Calculated properties

We ran vdW-DF2 on TiFe in Pm-3m and found that its longitudinal sound velocity is 6.77 km/s, its transverse sound velocity vt is 3.71 km/s and its TD is 513 K. Experiment gives it a Debye temperature of 529 K (CsCl type, Mossbauer lattice temperature from 78-295 K slope, bare Fe atom mass assumed, 57Fe Mossbauer recoil-free fraction).
When BeAlSiO₄(OH) in No. 14 is calculated with PBE (remark: of the electrons alone, at long wavelengths), the refractive index is 1.70 and the optical birefringence is 0.0192. Measurements on it find a refractive index of 1.655 (euclase, single crystal, at 589 nm, single value) and a size of the birefringence of 0.02 (euclase, at 589 nm, natural mineral).
We ran LAK on wurtzite BeO (remark: without LO-TO splitting) and found that its highest-frequency Γ mode without LO–TO splitting is 897 cm^-1. Measurements on it find a highest zone-centre phonon of 1097 cm⁻¹ (bromellite, Raman).
We ran PBE+D3 on Ba₂InSbSe₅ in No. 36 and found that its length of lattice vector a is 4.293 Å, its b-axis lattice constant is 18.938 Å and its cell parameter along the c axis is 13.063 Å. When Ba2InSbSe5 (Cmc21) is measured, a = 4.305, b = 18.968, c = 13.034 Å (153 K, diffraction, on the paper's own axes).
We ran B3LYP on c-BAs and found that its effective isotropic shear modulus μ is 134 GPa, its polycrystalline elastic modulus E is 301 GPa, its ν_iso is 0.121, its c11 is 280 GPa, its c12 is 58.1 GPa and its c13 is 58.1 GPa. In the lab, it shows a shear modulus of 128 GPa (zincblende, single crystal, averaged), a Young's modulus of 388 GPa (cubic, single crystal), a Poisson's ratio of 0.22 (cubic), a C11 of 285 GPa (zinc blende, single crystal, surface acoustic waves and picosecond ultrasonics) and a C12 of 79.5 GPa (cubic, single crystal, 298 K).
When MnP-type CoP is calculated with vdW-DF-cx, the local spin moment on Co is 0.00 Bohr magnetons.
When spodumene (LiAlSi₂O₆) is calculated with vdW-DF2, the effective isotropic shear modulus μ is 71.1 GPa, the polycrystalline elastic modulus E is 180 GPa, the ν_iso is 0.265, the c11 is 201 GPa, the c12 is 76.8 GPa and the c13 is 98.4 GPa. Experiment gives it a shear modulus of 72 GPa (spodumene, single crystal, 298 K, isotropic average) and a Poisson's ratio of 0.26 (spodumene, isotropic Voigt-Reuss-Hill average from single-crystal elastic constants). Experiment gives LiAlSi2O6 (keatite type, P41212) a Young's modulus of 118 GPa (ceramic).
We ran optB86b-vdW on hexagonal close-packed Tm and found that its volume is 29.2 Å³ per atom. In the lab, it shows a volume of 30.27 Å³/atom (diffraction).
When MnPt in No. 123 is calculated with SCAN, the formation enthalpy is -0.81 eV per atom.
We ran B3LYP on BiO(IO₃) in No. 29 (using the r2SCAN-rVV10 relaxed structure) and found that its computed lowest direct bandgap is 4.21 eV.
When cubanite (CuFe2S3) in Pnma is calculated with optB86b-vdW, the length of lattice vector a is 6.196 Å, the b-axis lattice constant is 10.841 Å and the cell parameter along the c axis is 6.280 Å. In the lab, it shows a = 6.459, b = 11.104, c = 6.22 Å (orthorhombic cubanite, single crystal, 300 K, Pcmn setting, single-crystal X-ray diffraction, on the paper's own axes).
When AlO(OH) in Pmn21 is calculated with HSE06+D3, the formation enthalpy is -2.43 eV per atom. In experiments on AlO(OH) (boehmite, Cmcm), the formation enthalpy is -987.4 kJ/mol (298 K).
When A15 V₃Sn in No. 223 is calculated with OFR2, the local spin moment on V is 0.00 Bohr magnetons.
When Sc₂Co in No. 140 is calculated with BEEF-vdW, the formation enthalpy is -0.24 eV per atom. In experiments on it, the formation enthalpy is -80.09 kJ/mol (powder, direct synthesis calorimetry).
When Sr(NO₃)₂ in No. 205 is calculated with MS2, the effective isotropic shear modulus μ is 13.3 GPa, the polycrystalline elastic modulus E is 35.3 GPa, the ν_iso is 0.331, the c11 is 45.8 GPa, the c12 is 29.5 GPa and the c13 is 29.5 GPa. Experimentally, it has a shear modulus of 11.5 GPa (293 K, Hill average of single-crystal elastic constants), a Young's modulus of 36 GPa (298 K, Hill average of single-crystal elastic constants), a Poisson's ratio of 0.302 (298 K, Hill average of single-crystal elastic constants), a C11 of 42.5 GPa (at 293 K) and a C12 of 29.21 GPa (cubic, single crystal, 293 K).
We ran MS2 on Cs₂CO₃ in No. 14 and found that its volume is 21.5 Å³ per atom. When Cs2CO3 (P21/c) is measured, the volume is 21.21 Å³/atom (diffraction).
We ran r2SCAN on α-SeO₂ and found that its volume is 15.2 Å³ per atom. As measured, it has a volume of 14.58 Å³/atom (139 K, diffraction).
When NaYbP₂S₆ in No. 2 is calculated with optB86b-vdW, the formation enthalpy is -0.85 eV per atom.
When Ir2S3 in Pbcn is calculated with PBEsol, the volume is 15.5 Å³ per atom.
When YAu₃ in No. 59 is calculated with MACE-MPA-0 (a learned potential that was trained on PBE), at its own relaxed structure and not DFT's, the formation enthalpy is -0.72 eV per atom.
When Li2In2SiSe6 in Cc is calculated with BEEF-vdW, the volume is 26.8 Å³ per atom. In experiments on it, the volume is 25.07 Å³/atom (296 K, diffraction).
We ran r2SCAN+D4 on NiWO4 in P2/c (remark: the highest of several in any direction; with HSE06's ε∞) and found that its ωLO(q → 0) is 901 cm^-1.
We ran rVV10 on K₂CrO₄ in No. 62 and found that its formation enthalpy is -2.20 eV per atom. Experiment gives K2CrO4 (Pnma) a formation enthalpy of -1403.7 kJ/mol (298 K).
When alpha-WB in I41/amd is calculated with r2SCAN+D3, the c33 is 637 GPa, the c44 is 251 GPa and the c66 is 280 GPa.